Simulation summary

r²SCAN+rVV10 run on Rb₃GaF₆ in Fm3̄m finished: formation energy per atom = -3.07 eV per atom
DFT (r2SCAN) run on Sr3NiNb2O9 in P-3m1 finished: formation energy per atom = -2.96 eV per atom
DFT (r2SCAN) run on hexagonal ditantalum nitride in P3̄1m finished: formation energy per atom = -1.03 eV per atom [experiment: formation enthalpy -270.7 kJ/mol (298.15 K, combustion bomb calorimetry)]
DFT (r2SCAN) run on PtIrO₄ in Cmmm finished: formation energy per atom = -0.76 eV per atom
DFT (r2SCAN) run on Tl₂BaO₂ in R3̄m finished: formation energy per atom = -1.51 eV per atom
DFT (r2SCAN) run on Zr₆Co₂₃ in Fm3̄m finished: formation energy per atom = -0.20 eV per atom
r²SCAN+rVV10 run on Ca4As2S in I-42d finished: formation energy per atom = -1.69 eV per atom
DFT (r2SCAN) run on K₈Sb₂Se in P3m1 finished: formation energy per atom = -0.72 eV per atom
DFT (r2SCAN) run on Th₃Bi₂N₂ in C2/m finished: formation energy per atom = -1.49 eV per atom
revTPSS run on MnPd in P4/mmm finished: formation energy per atom = -0.34 eV per atom
DFT (r2SCAN) run on CaZrN₂ in R3̄m finished: formation energy per atom = -1.77 eV per atom
DFT (r2SCAN) run on C14 TiZn₂ in P6₃/mmc, treated as non-magnetic finished: formation energy per atom = -0.21 eV per atom
DFT (r2SCAN) run on Ti₂Sn₃ in Cmce finished: formation energy per atom = -0.30 eV per atom
DFT (r2SCAN) run on BeGaPSe in R3m finished: formation energy per atom = -0.68 eV per atom
DFT (r2SCAN) run on Cu₃AsSe₄ in Pmn2₁ finished: formation energy per atom = -0.19 eV per atom [experiment: Cu3AsSe4 (I-42m): formation enthalpy -146.3 kJ/mol (powder, 298 K, EMF)]
DFT (r2SCAN) run on Ti2CrRh in P4/mmm finished: formation energy per atom = -0.47 eV per atom
DFT (r2SCAN) run on Ti₄Zn₃Al in Pmmm finished: formation energy per atom = -0.31 eV per atom
DFT (r2SCAN) run on FeNi₃Al₂ in P3̄m1 finished: formation energy per atom = -0.47 eV per atom
r²SCAN+rVV10 run on Ti3Zn2Ga in P4/mmm finished: formation energy per atom = -0.36 eV per atom
DFT (r2SCAN) run on ErMoB₄ in Pbam finished: formation energy per atom = -0.70 eV per atom
DFT (r2SCAN) run on fluorite-type lanthanum dihydride in Fm3̄m finished: formation energy per atom = -0.74 eV per atom [experiment: formation enthalpy -190 kJ/mol]
DFT (r2SCAN) run on Pd₃Se₂ in R32 finished: formation energy per atom = -0.31 eV per atom
r²SCAN+rVV10 run on Ruddlesden-Popper Sr2TiO4 in I4/mmm finished: formation energy per atom = -3.42 eV per atom [experiment: formation enthalpy -2287.4 kJ/mol, or -3.3868 eV/atom (298 K)]
DFT (r2SCAN) run on Fe₄Co in I4/mmm finished: formation energy per atom = -0.11 eV per atom